First-principles data

Formula  Symmetry  Case  Method  Remark  Result  experimental value
MgTb  Pm-3m  -  mBEEF  -  near-Fermi-level density of states (DOS, window half-width ≈ 0.2 eV) 3.570 states/eV per atom; mean Fermi velocity ⟨v$_{F}$⟩ 0.910 10⁵ m/s; spin polarization near the Fermi level -74.84 %; largest single-site spin moment (m$_{max}$) 5.840 Bohr magnetons  ordered moment = 7.34 μB (for Tb, 4.2 K, neutron diffraction)
Nb$_{4}$Ru$_{5}$Ni  C2/m  -  SG4  -  near-Fermi-level density of states (DOS, window half-width ≈ 0.2 eV) 0.687 states/eV per atom  -
VWMoGe$_{6}$  Fmm2  (100) surface, film thickness 4.6 Å  DFT (PBEsol)  -  near-Fermi-level density of states (DOS, window half-width ≈ 0.2 eV) 0.695 states/eV per atom  -
EuHg$_{3}$  P6$_{3}$/mmc  (0001) surface, film thickness 10.1 Å  DFT (r2SCAN)  not the ground state  near-Fermi-level density of states (DOS, window half-width ≈ 0.2 eV) 0.760 states/eV per atom; spin polarization near the Fermi level 20.50 %; largest single-site spin moment (m$_{max}$) 7.012 Bohr magnetons  -
NiAuIn$_{2}$  P$\bar{3}$m1  (11$\bar{2}$0) surface, film thickness 8.3 Å  r²SCAN+SOC  -  near-Fermi-level density of states (DOS, window half-width ≈ 0.2 eV) 0.426 states/eV per atom  -
VCo$_{3}$  Pm$\bar{3}$m  -  PBEsol+SOC  -  near-Fermi-level density of states (DOS, window half-width ≈ 0.2 eV) 0.878 states/eV per atom  -
Ni$_{3}$Cu$_{5}$In$_{4}$  P$\bar{3}$m1  (10$\bar{1}$0) surface, film thickness 3.7 Å  vdW-DF3-opt2  -  near-Fermi-level density of states (DOS, window half-width ≈ 0.2 eV) 0.381 states/eV per atom  -
InNiGe  F-43m  -  DFT (PBEsol)  -  near-Fermi-level density of states (DOS, window half-width ≈ 0.2 eV) 0.342 states/eV per atom; mean Fermi velocity ⟨v$_{F}$⟩ 9.055 10⁵ m/s; G$_{H}$ 33.84 GPa; VRH Young's modulus 91.55 GPa; elastic modulus C$_{11}$ 160.3 GPa; elastic modulus C$_{12}$ 75.42 GPa  -